Calculated properties

When B1 PbSe (110) (8.8 Å slab) is calculated with PET-MAD-S 1.6 (machine-learned potential), the surface energy per unit area is 0.28 J/m². When a neutral Zn vacancy in PtAgCuZn (Pmm2) (32-atom cell) is calculated with optB86b-vdW, the density of states N(E) averaged over approximately EF ± 0.4 eV is 0.348 states/eV per atom. When the Pd_Cu defect (next to 4 Cu and 8 Ni) in Ni4MnCu3 (I4/mmm) (16.7% Pd doping) is calculated with DFT (PBE), the total spin magnetic moment of the cell is 11.06 Bohr magnetons and the max. atomic spin moment ms is 3.495 Bohr magnetons. When Pb2ZrTiO6 (Pmm2) is calculated with RPBE (remark: doubtful: it relaxed to a cell whose proportions differ from the given one's by over 8%), the average volume per atom is 15.5 Å³ per atom. When NbWC2 (110) (P4/mmm) (4.4 Å slab) is calculated with DFT (PBEsol), the workfunction is 3.91 eV. We ran r2SCAN+D3(BJ)-ATM on CuZr2 (110) (C2/m) (9.0 Å slab) and found that its density of states N(E) averaged over approximately EF ± 0.2 eV is 1.045 states/eV per atom. We ran DFT (PBE) on the (010) surface of orthorhombic TiNiSi (Pnma) (7.3 Å film) and found that its workfunction is 4.15 eV. When the neutral S_i defect in NaLuS2 (R-3m) (28-atom supercell, referenced to the pure elements) is calculated with PW91, the formation enthalpy is 1.55 eV. We ran r2SCAN meta-GGA on the Cl_C defect in wurtzite SiC (1/18 substitution) and found that its lattice parameter along the a axis is 3.108 Å, its unit-cell parameter c is 5.121 Å, its average bond length at the dopant site (4 nearest neighbors) is 2.412 Å and its relative change in mean atomic volume is 3.675 %. When WC-type NbN (11-20) (P-6m2) (14.8 Å slab) is calculated with DFT-LDA, the density of states N(E) averaged over approximately EF ± 0.2 eV is 0.358 states/eV per atom. We ran DFT (PBEsol) on LaY2LuO6 (11-20) (P3m1) (5.5 Å slab) and found that its average nearest-neighbor distance is 2.167 Å, its slab thickness between the outermost nuclei is 4.460 Å and its separation of the closest pair of atoms is 2.045 Å. When InGaS3 (010) (Cm) (7.7 Å slab) is calculated with DFT (PBE), the surface energy per unit area is 0.26 J/m². When the (010) surface of CuAl3 (C2/m) (7.0 Å film) is calculated with DFT (PBEsol), the average nearest-neighbor distance is 2.607 Å, the slab thickness between the outermost nuclei is 5.639 Å and the separation of the closest pair of atoms is 2.488 Å. We ran HSE06@PBE on α-SnSe (Pnma) and found that its computed energy band gap is 0.96 eV. Measurements on it find a band gap of 0.9 eV (Pnma, indirect). When a sheet of β-InSe (3L) is calculated with r2SCAN+rVV10, the E_vac − E_CBM is 4.53 eV. Experimentally, InSe (layered, R3m) has an electron affinity of 4.45 eV (few layers). We ran LDA (VWN) on the neutral V_Ge defect in rutile GeO2 (simulation box of 24 atoms) (remark: doubtful: the moment doesn't fit the electron count, so bands are partly filled on this k-mesh) and found that its total spin magnetic moment of the cell is 3.657 Bohr magnetons and its max. atomic spin moment ms is 0.455 Bohr magnetons. We ran DFT (PBE) on NiHfO3 (R-3) (remark: doubtful) and found that its orientationally averaged effective hole mass (harmonic average) is 5.724 mₑ. We ran optB88-vdW on the In_Si defect (site 1 of 5) in ordered WGe0.25Si1.75 (Amm2) (1/21 substitution) (remark: doubtful: it includes the strain energy of another functional's geometry) and found that its substitution energy is 1.86 eV. When ordered AlP0.5As0.5 (R3m) is calculated with DFT (PBEsol), the compression modulus is 79 GPa. We ran DFT (PBE) on the Zr_Sn defect (site 2 of 3) in HfSn3O8 (Pmmm) (1/6 substitution) (remark: doubtful: it includes the strain energy of another functional's geometry) and found that its substitution energy is -5.51 eV. When the (11-20) surface of ZrMoN2 (P-6m2) (5.9 Å film) is calculated with DFT (PBE), the density of states N(E) averaged over approximately EF ± 0.2 eV is 0.693 states/eV per atom. When the neutral V_Ni defect in C15 ScNi2 (supercell of 24 atoms, under nickel-rich conditions) is calculated with DFT (PBEsol), the formation enthalpy is 2.30 eV. When the neutral Li_i defect in MnZnAl4Te8 (P1) (simulation box of 28 atoms) is calculated with HSE06 hybrid DFT, the computed largest eigenvalue gap in the neighborhood of the Fermi level is 1.430 eV, the computed occupied-unoccupied gap is 0.104 eV, the total spin magnetic moment of the cell is 9 Bohr magnetons and the max. atomic spin moment ms is 4.330 Bohr magnetons. We ran r2SCAN meta-GGA on the (001) surface of TiSiGe (P2/c) (9.0 Å film) and found that its surface energy per unit area is 1.69 J/m². We ran DFT-LDA on alpha-GaPO4 (remark: doubtful) and found that its orientationally averaged effective hole mass (harmonic average) is 7.711 mₑ. When a (001) film of BaCl2 (≈9 Å thick, Cl → F substitution at the outermost Cl sites) is calculated with optB88-vdW, the VBM depth below vacuum is 6.34 eV. We ran DFT (PBE) on Y2Sc6AlGaN10 (P1) and found that its orientationally averaged effective hole mass (harmonic average) is 0.478 mₑ. When CdCoCl4 (C2/m) is calculated with rev-vdW-DF2, the net magnetic moment μ is 0.50 μB per atom. When a neutral Sb vacancy in NaSbO2 (C2/c) (32-atom cell) is calculated with DFT (PBEsol), the total spin magnetic moment of the cell is 0.954 Bohr magnetons and the max. atomic spin moment ms is 0.071 Bohr magnetons. We ran DFT (PBEsol) on the (010) surface of AgTlTe (Pnma) (7.3 Å film) and found that its VBM depth below vacuum is 4.52 eV. When a neutral S vacancy (next to 3 Mo) in SnMoS4 (P-6m2) (under +2.4% of biaxial strain in the (0001) plane, 24-atom cell) is calculated with rev-vdW-DF2 (remark: doubtful: the moment doesn't fit the electron count, so bands are partly filled on this k-mesh), the total spin magnetic moment of the cell is 1.268 Bohr magnetons and the max. atomic spin moment ms is 0.396 Bohr magnetons. We ran r2SCAN meta-GGA on C (110) (Fd-3m) (d_slab = 8.8 Å, hydrogen termination) and found that its VBM depth below vacuum is 3.13 eV.